First-principles data

Formula & Space group & Method & Result & measured \\
\hline
BiRuO$_{4}$ & C2/c, monoclinic & DFT-r2SCAN & volume per atom 12.4 Å3/atom & - \\
K2Ba3Nb2Re2O13 & C2/m & DFT-HSE06 & calculated energy band gap 1.76 eV & - \\
Ga$_{3}$SbAs$_{2}$ & C2, monoclinic & r2SCAN+rVV10 & formation energy -0.34 eV per atom & - \\
In$_{2}$CrTe$_{6}$ & P$\bar{1}$, triclinic & r2SCAN+rVV10 & density 5.95 g/cc; decomposition energy ΔE$_{d}$ (compound minus competing phases) 62 meV per atom; cohesive energy E$_{c}$ 2.98 eV per atom & - \\
Mn$_{2}$TaGa & P4/mmm, tetragonal & DFT-r2SCAN & magnetic moment 1.05 μ_B/atom & - \\
RhV$_{2}$O$_{5}$ & C2/c, monoclinic & r2SCAN+U & magnetic moment 0.38 μ_B/atom & - \\
Cu$_{2}$InAlSe$_{2}$S$_{2}$ & P1, triclinic & DFT-HSE06 & calculated smallest direct gap 1.73 eV; calculated fundamental gap including spin–orbit effects 1.71 eV & - \\
Heusler Co2ZrSn & Fm-3m & DFT-PBEsol & maximum atomic magnetic moment μ$_{max}$ 1.06 Bohr magnetons; J$_{s}$ 0.39 T; abs((N_↑ − N_↓)/(N_↑ + N_↓)) at E$_{F}$ 96 %; FM stabilisation energy against the most favourable competing order 58 meV per magnetic atom & saturation moment per atom 0.41 μB \\
Y$_{2}$TiN$_{2}$ & P2$_{1}$/m, monoclinic & DFT-r2SCAN & density 5.21 g/cc; decomposition energy ΔE$_{d}$ (compound minus competing phases) 158 meV per atom; cohesive energy E$_{c}$ 5.96 eV per atom; N(E$_{F}$) 0.34 per eV per atom & - \\
Ge$_{2}$Se$_{5}$ & C222$_{1}$, orthorhombic & r2SCAN+rVV10 & formation energy -0.23 eV per atom & - \\
perovskite BaZrS$_{3}$ & - & G0W0 with spin-orbit coupling & calculated energy band gap 2.04 eV & band gap 1.96 eV (orthorhombic perovskite, single crystal, 80 K, photoluminescence) \\
MnScThO$_{5}$ & P2$_{1}$/c, monoclinic & r2SCAN+U & density 6.99 g/cc & - \\